Fe4As5O13 (P-1): theory against experiment

Volume
- calculated, r2SCAN+U: 13.71 Å³/atom
- expt.: 13.43 Å³/atom (diffraction)

Density
- calculated, r2SCAN+U: 4.44 g/cm³
- expt.: 4.3 g/cm³ (schneiderhöhnite)